Calculated properties

According to MACE-MPA-0 (machine-learned potential), strontium bismuth copper sulfide (SrBiCuS3) in Cmcm has an atomic volume of 23.4 Å3/atom.

According to r2SCAN+SOC, thorium boride (ThB6) in Pm-3m (ε_biax = +1.6% in the (001) plane) has an atomic volume of 10.2 Å3/atom. Experimentally, unstrained ThB6 (Pm-3m) has a volume of 9.80 Å³/atom (diffraction).

According to PBE, ordered In0.2Ga0.6Al0.2Sb in R3m has an atomic volume of 31.4 Å3/atom.

At the SevenNet-l3i5 (machine-learned potential) level, Pb2RuO4 in I4/mmm shows an atomic volume of 14.5 Å3/atom.

According to EAM (force field), hexagonal close-packed Re (under an applied pressure of 10 GPa) has an atomic volume of 14.3 Å3/atom. Experimentally, Re (P63/mmc) at ambient pressure has a volume of 14.71 Å³/atom (diffraction).

At the PBEsol level, Ge1 O7 Sc2 Si1 in Cm shows an atomic volume of 11.9 Å3/atom.

According to PBE, ordered Ga0.5Al0.5As0.5Sb0.5 in P3m1 (+1.2% [1-100] uniaxial strain) has an atomic volume of 27.2 Å3/atom.

According to PBE, sodium silver chloride (NaAgCl2) in P4/mmm has an atomic volume of 22.4 Å3/atom.

According to PET-OMat-S (machine-learned potential), barium strontium titanium oxide (Ba2SrTi3O9) in Cmm2 (ε_biax = -3.6% in the (010) plane) (remark: doubtful: the cell's symmetry or starting geometry may have kept it from a lower structure) has an atomic volume of 12.4 Å3/atom.

According to PBEsol, B3 C1 Cr3 V1 in Amm2 (ε_biax = +0.8% in the (001) plane) has an atomic volume of 8.3 Å3/atom.

At the PBE level, ordered Na0.5Li0.5MnS2 in Pmm2 (remark: not the ground state) shows an atomic volume of 17.6 Å3/atom.

According to r2SCAN+D3(BJ), indium telluride (InTe) in Fm-3m (under an applied pressure of 2 GPa) has an atomic volume of 28.4 Å3/atom. In experiments on InTe (Fm-3m) at ambient pressure, the volume is 29.22 Å³/atom (diffraction).

According to GFN1-xTB (tight binding), ordered Sn0.125Si0.875 in Pm (ε_biax = +1% in the (001) plane) has an atomic volume of 23.3 Å3/atom.

At the MACE-MPA-0+D3(BJ) (machine-learned potential) level, corundum-type Rh2O3 (ε_biax = -0.75% in the (10-10) plane) shows an atomic volume of 10.7 Å3/atom.

At the PBE level, intermetallic Cu7In3 in C2 (-1% [010] uniaxial strain) shows an atomic volume of 15.0 Å3/atom. As measured, unstrained Cu7In3 (P-1) has a volume of 14.67 Å³/atom (diffraction).

According to PBE, K1 N2 O8 Sb1 in R-3 (ε_biax = -1.5% in the (0001) plane) has an atomic volume of 12.1 Å3/atom.

At the CHGNet 0.3.0 (machine-learned potential) level, WRuIr2 in Pmm2 (-1% uniaxial strain along [001]) shows an atomic volume of 14.7 Å3/atom.

According to SevenNet-l3i5 (machine-learned potential), intermetallic WCoIr in Imma has an atomic volume of 13.8 Å3/atom.

According to PET-OMat-S (machine-learned potential), zirconium vanadium tantalum silicide (ZrVTa2Si2) in Amm2 (under an applied pressure of 6 GPa) has an atomic volume of 15.9 Å3/atom.

According to PBE, Hg2SeTe in P3m1 has an atomic volume of 33.9 Å3/atom.

According to PBE, intermetallic RbAu in Pm-3m (ε_biax = -4.5% in the (001) plane) has an atomic volume of 34.9 Å3/atom. Measurements on unstrained RbAu (Pm-3m) find a volume of 34.41 Å³/atom (293 K, diffraction).

At the MACE-MPA-0 (machine-learned potential) level, zirconium molybdenum nitride (ZrMoN2) in P63/mmc (under an applied pressure of 4 GPa) shows an atomic volume of 11.2 Å3/atom.

According to SevenNet-l3i5 (machine-learned potential), ordered CuS0.5Se0.5 in P3m1 (ε_biax = -1% in the (100) plane) has an atomic volume of 18.2 Å3/atom.

At the PET-OMat-S+D3(BJ) (machine-learned potential) level, In7As3PSb3 in P1 shows an atomic volume of 30.7 Å3/atom.